| Formula | Space group | Case | Theory | Remark | Result | experimental value |
|---|---|---|---|---|---|---|
| TaPt3 | Pmmn, #59 | (001)-plane biaxial strain: -1% | PET-OMat-S (machine-learned potential) | - | volume 16 Å³ per atom | unstrained TaPt3 (Pmmn): volume 15.39 Å³/atom (diffraction) |
| LuInTa2O8 | P2, #3 | (001)-plane biaxial strain: -1.5% | DFT-r2SCAN | - | volume 12 Å³ per atom | - |
| ordered Ga0.5In0.5P0.25Sb0.75 | R3m, #160 | - | MACE-MPA-0 (machine-learned potential) | without LO-TO splitting | top optical phonon 296 cm⁻¹ | - |
| Nb2Si3C5 | R3m, #160 | - | revPBE | - | volume 12 Å³ per atom | - |
| magnesium orthosilicate | Fd-3m, #227 | [001]–[110] shear strain: +5.4% | DFT-PBEsol | - | hole mass (harmonic mean over directions) 2.086 m_e | - |
| PbNiCo2O4 | P2/m | - | PET-MAD-S 1.6 (machine-learned potential) | - | bulk modulus 190 GPa | - |
| B2 NiMn | - | P = 15 GPa | DFT-PBEsol | - | Drude plasma energy (along c) 5.853 eV; resistivity times mean free path, ρλ (mean over directions) 6.978 10⁻¹⁶ Ω m²; resistivity times mean free path, ρλ (in the basal plane) 6.977 10⁻¹⁶ Ω m²; resistivity times mean free path, ρλ (along c) 6.980 10⁻¹⁶ Ω m² | - |
| LaYRu6Si4 | Pmmm | -3% biaxial strain in the (010) plane, other dimensions held | DFT-PBEsol | - | calculated band gap 0.0 eV | - |
| LaBrCl2 | Pm, #6 | under uniaxial strain of -1.5% in the [100] direction | DFT-PBEsol | - | energy relative to the unstrained cell 0.656 meV/atom; uniaxial stress, positive in tension -0.517 GPa | - |
| Ga4PBiSb2 | I-4 | - | PET-OMat-S (machine-learned potential) | - | energy of formation -0.1 eV per atom | - |
| MnP-type palladium monogermanide | Pnma, #62 | [100]–[001] shear strain: +3.6% | DFT-PBE | - | calculated band gap 0.0 eV | - |
| NiAs-type nickel(II) telluride | P6_3/mmc, #194 | - | DFT-PBEsol | - | lowest optical phonon at the zone centre (negative if imaginary) 101.0 cm⁻¹ | - |
| HfNbO4 | P-4m2, #115 | P = 10 GPa | SevenNet-0 (machine-learned potential) | - | volume 11 Å³ per atom | - |
| SrPbSe2 | R-3m, #166 | - | DFT-PBE | - | volume 31 Å³ per atom | - |
| TaNSe | P2_1/c, #14 | [010] axis strained by +1.6%, remaining dimensions unchanged | DFT-PBEsol | - | density of states within about 0.4 eV of the Fermi level 0.143 states/eV per atom; energy relative to the unstrained cell 3.870 meV/atom; uniaxial stress, positive in tension 5.410 GPa | - |
| ordered Ta0.5Nb0.5P | P-6m2, #187 | - | DFT-PBE | - | volume 16 Å³ per atom | - |